C2H2Cl4 (P21/c, No. 14) (under 0.5 GPa pressure) was studied in r2SCAN+D3(BJ) (remark: without LO-TO splitting), where its highest zone-center phonon equals 3112 cm-1.
Experiment gives HgTe (F-43m) a volume of 33.50 Å³/atom (diffraction). HgTe (F-43m, No. 216) was studied in DFT-PBEsol, where its volume equals 35 Å³/atom.